Computed values

Pd3Zr (space group Pm-3m, #221); DFT (r2SCAN); average volume per atom 16.0 Å3/atom; vs measured: Pd3Zr (P63/mmc): volume 15.74 Å³/atom (diffraction)
Al4Pd3La2Si (space group P-4m2, #115); DFT (r2SCAN); avg. Bader vol. (La) 22.0 Å³; avg. Bader vol. (Pd) 29.0 Å³; avg. Bader vol. (Al) 9.9 Å³; avg. Bader vol. (Si) 25.5 Å³
CoFe2 (space group I4/mmm, #139); DFT (r2SCAN); real part of the dielectric constant at a wavelength of 633 nm -1.8; ε″(633 nm) 17
YRh6Ge4 (space group P-6m2); DFT (r2SCAN); intraband plasma frequency 3.13 eV; rms Fermi velocity ⟨v_F²⟩^(1/2) 4.10 ×10⁵ m/s; ρλ 22.4 ×10⁻¹⁶ Ω m²; lowest plasma frequency ω_p 2.95 eV; maximum Drude plasma frequency 3.45 eV; figure of merit ρλ along the optimal transport axis 19.1 ×10⁻¹⁶ Ω m²
SnCoFeTa (space group F-43m, #216); DFT (r2SCAN); CIELAB lightness 79; CIELAB a* (+ red, − green) 5; b* -3; chroma (C*_ab) 5
NbLi2K3F9 (space group P-3m1, #164); DFT (r2SCAN); N_V (300 K) 1.2e+21 per cm³
PuCdNaCl6 (space group P-31c, #163); r²SCAN+rVV10; nearest-neighbour Cd–Cl distance 2.63 Å; nearest-neighbour Pu–Cl distance 2.73 Å; nearest-neighbour Na–Cl distance 2.80 Å
Zn5Cu2Rh (space group I4/mmm, #139); DFT (r2SCAN); reflectivity for light of wavelength 450 nm 48 %; reflectivity for light of wavelength 550 nm 54 %; reflectivity for light of wavelength 633 nm 74 %; reflectivity for light of wavelength 650 nm 74 %
C19H15N3O (space group P-1, #2); hybrid DFT (HSE06); theoretical band gap E_g 3.94 eV
Al7Cu2Y2Ce (space group R-3m, #166); DFT (r2SCAN); avg. Bader vol. (Ce) 21.6 Å³; avg. Bader vol. (Y) 16.9 Å³; avg. Bader vol. (Cu) 20.8 Å³; avg. Bader vol. (Al) 18.1 Å³
RuTa2Ti (space group I4/mmm, #139); DFT (r2SCAN); titanium electric field gradient (V_zz) 0.13 ×10²¹ V/m²; (V_xx − V_yy)/V_zz at the Ti site 0.00; absolute value of eQV_zz/h at the titanium nucleus 0.781 MHz; position of the highest-frequency peak in the titanium NQR spectrum 0.167 MHz; ruthenium electric field gradient (V_zz) -4.43 ×10²¹ V/m²; (V_xx − V_yy)/V_zz at the Ru site 0.00
HfIr3Zn2 (space group Cmmm); DFT (r2SCAN); 5d-projected electron count per Hf site in the occupied bands 3.1; occupied Hf 5d band center relative to the Fermi level -3.41 eV; 5d-projected electron count per Ir site in the occupied bands 8.2; occupied Ir 5d band center relative to the Fermi level -2.77 eV; 3d-projected electron count per Zn site in the occupied bands 10; occupied Zn 3d band center relative to the Fermi level -7.05 eV